Simulation summary

| Crystal | Symmetry | experiment | Theory | Result |
|---|---|---|---|---|
| PbHgSb2Te4 | No. 166 | - | r2SCAN+rVV10 | cell volume per atom 32.0 Å3/atom |
| niobium dioxide bromide | No. 62 | - | r2SCAN+rVV10, averaged at 300 K | direction-averaged hole mass 2.09 mₑ |
| AgCuI2 | P-4m2 | - | r2SCAN+D4 | conduction-band density of states effective mass 0.20 mₑ; minimum interband spacing to the next-higher band over near-edge electron states 0.89 eV; minimum directional electron effective mass 0.21 mₑ; largest principal value of the conduction-band effective mass tensor 0.22 mₑ; CB to CB+1 separation ΔE at the CBM k-point 1.30 eV; density of states effective mass of holes mdh 3.29 mₑ |
| NaSbTe2 | No. 141 | NaSbTe2 (alloy, Fm-3m): band gap = 0.47 eV | r2SCAN+rVV10 | calculated bandgap energy 0.00 eV |
| LiTlRe2O8 | No. 147 | - | r2SCAN | ε∞ 3.11 |
| RaBaPt | No. 160 | - | r2SCAN | ω_log (r2SCAN) 5.6 meV; λep⟨(ħω)²⟩ with the r²SCAN functional 7 meV² |
| ordered Cs0.5Li0.5O | No. 63 | - | an independent-particle absorption spectrum (r2SCAN, shifted to HSE06's gap) | electronic contribution to the relative permittivity at the independent-particle level 2.44; long-wavelength birefringence in the independent-particle approximation 0.140; independent-particle refractive index in the long-wavelength limit 1.56; constringence 37.8; spread of the absorption onset energy E_onset between polarisations 0.43 eV; calculated absorption onset relative to the band gap 0.22 eV |
| CsYSCl2 | P4/mmm | - | HSE06 | calculated bandgap energy 3.32 eV |
| arsenious acid | No. 161 | - | r2SCAN+rVV10 | density 2.83 g/cm^3; signed distance to the hull of all other phases (positive above) 25 meV per atom; atomization energy per atom 3.78 eV/atom |
| Cu3TeS3Cl | No. 160 | - | HSE06 | net spin moment 0.00 Bohr magnetons per atom |
| CaOsBeH6 | P3m1 | - | PBE | calculated Eg^dir 3.13 eV |
| scheelite-type yttrium orthovanadate | - | YVO4 (I41/amd): density = 4.22 g/cm³ (298 K) | r2SCAN | density 4.78 g/cm^3; signed distance to the hull of all other phases (positive above) 23 meV per atom; atomization energy per atom 6.63 eV/atom |
| selenospinel CuRh2Se4 | - | - | r2SCAN | electron group velocity at the Fermi surface 1.79 10⁵ m/s |
| Ca3PdO4 | No. 71 | - | r2SCAN+rVV10 | E_f -2.60 eV/atom |
| KMnOBr2 | P4/mbm | - | r2SCAN+rVV10 | effective hole mass mh* along the direction of largest mass 2.69 mₑ; energy separation between the highest and second-highest valence bands at the VBM k-point 0.00 eV; minimum interband spacing to the next-higher band over near-edge electron states 0.49 eV; smallest separation ΔE_min to the next band for near-edge hole states 0.00 eV |
| lithium aluminium hydride | No. 82 | - | HSE06 | calculated Eg^dir 6.96 eV |
| zinc-blende germanium carbide | - | - | r2SCAN | density 5.90 g/cm^3; signed distance to the hull of all other phases (positive above) 368 meV per atom; atomization energy per atom 5.38 eV/atom |
| RbNa3Mg4F12 | No. 31 | - | r2SCAN | E_f -3.49 eV/atom |
| La4Ti3O12 | No. 148 | band gap = 3.95 eV (powder, diffuse reflectance onset) | DD-RSH-CAM with spin-orbit coupling | calculated bandgap energy 5.47 eV |
| RbSrCo2O4 | No. 82 | - | r2SCAN+U | net spin moment 0.12 Bohr magnetons per atom |
| LaCOB | No. 8 | - | HSE06 | calculated bandgap energy 6.06 eV |
| IrSn2 | Fm-3m | - | r2SCAN | width of the hyperbolic energy window 0.00 eV; chroma 6; color coordinate L* 73; a* (redness/greenness) 2; yellowness (b*) 6; lowest principal plasma energy 6.00 eV |
| 1T-Sc2CCl2 | No. 164 | - | r2SCAN+rVV10 | minimum optical phonon frequency at q = 0 129 cm^-1; maximum zone-center phonon frequency with LO-TO splitting 641 cm^-1; mean wavenumber of the polar vibrational modes 238 cm^-1 |
| lithium magnesium nitride | No. 129 | - | rev-vdW-DF2 | E_f -0.59 eV/atom |